First-principles data

- InAlO3 (indium aluminum oxide) (R3c, rhombohedral), Ga at the Al position (Ga_Al), 1-in-8 replacement: HSE06@PBE computed widest gap near the Fermi level 4.179 eV, computed gap between filled and empty levels 4.179 eV
- ordered BiGa0.5Al0.5O3 (R3, rhombohedral), Ti at the Bi position (Ti_Bi) (site 1 of 2), 1-in-8 replacement: PBE0+D3(BJ)-ATM (remark: doubtful) computed widest gap near the Fermi level 3.354 eV
- W2SSe3 (P3m1), neutral Se-on-W antisite (next to 3 S and 3 Se), 24-atom cell: r2SCAN0 (remark: doubtful) computed widest gap near the Fermi level 1.191 eV
- CaF2 (Fm-3m): HSE06@PBE computed widest gap near the Fermi level 9.233 eV, computed gap between filled and empty levels 9.233 eV; vs lab value: band gap = 12.0 eV (approximate value)
- GeSi2N4 (Pm, monoclinic), Bi at the Ge position (Bi_Ge) (site 2 of 2), 12.5% Bi substitution: HSE06@PBE computed widest gap near the Fermi level 1.886 eV, computed gap between filled and empty levels 1.273 eV, net spin moment of the cell 1 μB, largest spin moment on one atom 0.145 μB
- ordered In0.5Ga0.5S (R3m, rhombohedral): PBE+D3 computed widest gap near the Fermi level 1.019 eV, computed gap between filled and empty levels 1.019 eV
- ordered In0.4Al0.6As0.4Sb0.6 (Cm, monoclinic), neutral As on the In site (As_In) (next to 4 Sb), simulation box of 30 atoms: HSE06@PBE computed widest gap near the Fermi level 1.081 eV, computed gap between filled and empty levels 1.081 eV
- Ta2O5 (tantalum oxide) (Pmmn, orthorhombic), N at the O position (N_O) (site 2 of 3), 10% N substitution: r2SCAN+rVV10 computed widest gap near the Fermi level 0.309 eV, computed gap between filled and empty levels 0.000 eV; vs lab value: undoped Ta2O5 (Amm2): band gap = 4.0 eV (powder, diffuse reflectance)
- WMo2S3Se3 (Cm), Br substituting for Se (next to 3 Mo), 1 in 9: PBE+D3(BJ) computed widest gap near the Fermi level 0.611 eV, computed gap between filled and empty levels 0.000 eV
- AlBN2 (P3m1, trigonal), neutral B on the Al site (B_Al), simulation box of 36 atoms: AM05 computed widest gap near the Fermi level 4.091 eV, computed gap between filled and empty levels 4.091 eV
- ordered Ga0.5Al0.5As (P1, triclinic), neutral Ga vacancy (V_Ga) (site 3 of 3), simulation box of 36 atoms: PBEsol computed widest gap near the Fermi level 0.896 eV, computed gap between filled and empty levels 0.000 eV
- ordered In0.5Ga0.5Se (P3m1, trigonal), neutral Se vacancy (V_Se) (site 1 of 6), simulation box of 36 atoms: LDA computed widest gap near the Fermi level 0.227 eV, computed gap between filled and empty levels 0.227 eV
- β-LaSc3B4O12 (R32), Ge substituting for B (site 1 of 2), 25% Ge: PBEsol computed widest gap near the Fermi level 2.333 eV, computed gap between filled and empty levels 0.589 eV
- defect chalcopyrite ZnIn2Se4, Hg at the In position (Hg_In) (site 1 of 2), 1-in-10 replacement: LDA computed widest gap near the Fermi level 0.759 eV, computed gap between filled and empty levels 0.000 eV; vs lab value: undoped ZnIn2Se4 (I-4): band gap = 1.82 eV
- ordered In0.5Ga0.5N (P3m1, trigonal), Si at the In position (Si_In) (site 2 of 4), 8.33% Si substitution: PBEsol computed widest gap near the Fermi level 0.239 eV, computed gap between filled and empty levels 0.000 eV; vs lab value: In0.5Ga0.5N (alloy, wurtzite, P63mc): band gap = 1.75 eV (film, 295 K, optical absorption)
- BaTiO3 (barium titanium oxide) (Pm-3m, cubic), vanadium at the Ti position, 25% V substitution: PBE+U computed widest gap near the Fermi level 1.266 eV, computed gap between filled and empty levels 0.000 eV; vs lab value: undoped BaTiO3 (Pm-3m): band gap = 3.41 eV (thermal gap from high-temperature equilibrium conductivity (above 600 C), conductivity minimum vs PO2)
- t-ZrO2, N at the O position (N_O), 1-in-16 replacement: r2SCAN computed widest gap near the Fermi level 2.488 eV, computed gap between filled and empty levels 0.942 eV; vs lab value: undoped ZrO2 (tetragonal, P42/nmc): band gap = 5.8 eV
- tetragonal PbTiO3, Ta at the Ti position (Ta_Ti), 25% Ta substitution: HSE06 computed widest gap near the Fermi level 2.343 eV, computed gap between filled and empty levels 0.420 eV, net spin moment of the cell 0.996 μB, largest spin moment on one atom 0.717 μB
- rhombohedral CrCl3 (R-3, rhombohedral): rVV10 computed widest gap near the Fermi level 1.934 eV, computed gap between filled and empty levels 1.934 eV; vs lab value: optical gap = 1.76 eV (single crystal, low-temperature absorbance)
- Na2Cd3S4 (P-43m), Mg substituting for Na (site 2 of 2), 1 in 8: PBEsol computed widest gap near the Fermi level 1.280 eV, computed gap between filled and empty levels 0.000 eV
- intermetallic Li3Bi (P63/mmc, hexagonal): GLLB-SC computed widest gap near the Fermi level 1.185 eV, computed gap between filled and empty levels 1.185 eV; vs lab value: Li3Bi (Fm-3m): band gap = 0.7 eV (thermal gap)
- Ge3Si3N8 (Pm): PBEsol computed widest gap near the Fermi level 3.234 eV, computed gap between filled and empty levels 3.234 eV
- SrSO3 (P21/m, monoclinic), neutral Li interstitial defect (Li_i), simulation box of 30 atoms: revPBE+D3(BJ) computed widest gap near the Fermi level 4.299 eV, computed gap between filled and empty levels 0.000 eV
- Na2Cu2TeO6 (C2/m, monoclinic): r2SCAN+rVV10 computed widest gap near the Fermi level 1.602 eV, computed gap between filled and empty levels 1.602 eV